{"formula": "InB4P4Sb", "sg": "I-4, No. 82", "xc": "LDA", "V/N [Å³ per atom]": 14}
{"formula": "ordered Sn0.4Si0.1Ge0.5", "sg": "R3m, No. 160", "case": "P = 2 GPa", "xc": "BEEF-vdW", "V/N [Å³ per atom]": 28}
{"formula": "wurtzite cadmium(II) selenide", "case": "[1-100] axis strained uniaxially by -1%", "xc": "bond-order (force field)", "V/N [Å³ per atom]": 28, "expt.": "unstrained CdSe (P63mc): volume 28.05 Å³/atom (diffraction)"}
{"formula": "AlCd3ScO6", "sg": "R3m, No. 160", "case": "P = 4 GPa", "xc": "MACE-MPA-0 (machine-learned potential)", "V/N [Å³ per atom]": 13}
{"formula": "Zn3SSeTe", "sg": "Cm, No. 8", "xc": "PBEsol", "V/N [Å³ per atom]": 23}
{"formula": "HgGa4Sb4Te", "sg": "R3m", "case": "+1% uniaxial strain along [11-20]", "xc": "HSE06", "V/N [Å³ per atom]": 30}
{"formula": "GeFBr", "sg": "Pmn21, No. 31", "xc": "rVV10", "V/N [Å³ per atom]": 22}
{"formula": "Hf2CSe", "sg": "R3m, No. 160", "xc": "TM", "V/N [Å³ per atom]": 15}
{"formula": "LaYSbBi", "sg": "Cm", "xc": "PET-OMAD-S (machine-learned potential)", "V/N [Å³ per atom]": 32}
{"formula": "Si3N", "sg": "P6322", "xc": "PBEsol", "V/N [Å³ per atom]": 12}
{"formula": "hexagonal Sb2Te", "xc": "rev-vdW-DF2", "V/N [Å³ per atom]": 32}
{"formula": "trilithium niobate", "sg": "I4/mmm, No. 139", "case": "+1.5% equibiaxial strain in (110)", "xc": "LDA", "V/N [Å³ per atom]": 9, "expt.": "unstrained Li3NbO4 (C2/m): volume 9.48 Å³/atom (300 K, diffraction)"}
{"formula": "AuNCO", "sg": "Cmcm, No. 63", "xc": "vdW-DF3-opt2", "V/N [Å³ per atom]": 16}
{"formula": "Ba2CuZn", "sg": "R3m", "case": "at 4.5 GPa", "xc": "HSE06", "V/N [Å³ per atom]": 29}
{"formula": "Mg3SSe2", "sg": "P3m1", "xc": "MACE-MPA-0 (machine-learned potential)", "V/N [Å³ per atom]": 26}
{"formula": "Pb2SnO4", "sg": "P1, No. 1", "xc": "r²SCAN+rVV10", "V/N [Å³ per atom]": 18}
{"formula": "Sc5Co4Ni", "sg": "P4/mmm", "case": "+2.4% uniaxial strain along [100]", "xc": "HSE06", "remark": "doubtful: the cells may be in different spin or electronic states, so their differences needn't come from the stated change", "V/N [Å³ per atom]": 17}
{"formula": "AuBe2", "sg": "Fd-3m, No. 227", "xc": "N12", "V/N [Å³ per atom]": 11}
{"formula": "niobium monoarsenide", "sg": "I41md, No. 109", "case": "-2% equibiaxial strain in (110)", "xc": "vdW-DF3-opt2", "V/N [Å³ per atom]": 17, "expt.": "unstrained NbAs (I41md): volume 17.39 Å³/atom (diffraction)"}
{"formula": "Al2NP", "sg": "R3m", "xc": "r²SCAN+D3(BJ)", "V/N [Å³ per atom]": 15}
{"formula": "AgPdLaMg", "sg": "R3m, No. 160", "xc": "PBEsol", "V/N [Å³ per atom]": 22}
{"formula": "GaCuSc2", "sg": "P4/mmm, No. 123", "xc": "PBEsol", "V/N [Å³ per atom]": 17}
{"formula": "bismuth oxyselenide", "sg": "I4/mmm, No. 139", "case": "P = 10 GPa", "xc": "PBEsol", "V/N [Å³ per atom]": 17, "expt.": "Bi2O2Se (I4/mmm) at ambient pressure: volume 18.49 Å³/atom (diffraction)"}
{"formula": "CaCP2", "sg": "R-3m", "xc": "PBEsol", "V/N [Å³ per atom]": 26}
{"formula": "V5Pb", "sg": "Cmmm", "xc": "r²SCAN", "V/N [Å³ per atom]": 15}
{"formula": "ScSeF", "sg": "Cmcm, No. 63", "xc": "r²SCAN", "V/N [Å³ per atom]": 18}
{"formula": "GaAuYMg", "sg": "F-43m, No. 216", "case": "[110] axis strained uniaxially by -1%", "xc": "HSE06", "V/N [Å³ per atom]": 20}
{"formula": "ZnCd4MgS6", "sg": "P3m1, No. 156", "xc": "PET-MAD-S 1.6 (machine-learned potential)", "V/N [Å³ per atom]": 24}
{"formula": "NbMo2Si6", "sg": "C222", "case": "+2% biaxial strain in the (001) plane", "xc": "SevenNet-0 (machine-learned potential)", "V/N [Å³ per atom]": 14}
{"formula": "VCdAg2Te4", "sg": "I-42m, No. 121", "case": "[001] axis strained uniaxially by -1.5%", "xc": "SevenNet-0 (machine-learned potential)", "V/N [Å³ per atom]": 33}
{"formula": "Li2ZnBr4", "sg": "I-4", "xc": "PBEsol", "V/N [Å³ per atom]": 26, "expt.": "Li2ZnBr4 (Pnma): volume 24.79 Å³/atom (diffraction)"}
{"formula": "molybdenum dinitride", "sg": "P-6m2, No. 187", "xc": "PET-OMat-S+D3(BJ) (machine-learned potential)", "V/N [Å³ per atom]": 9}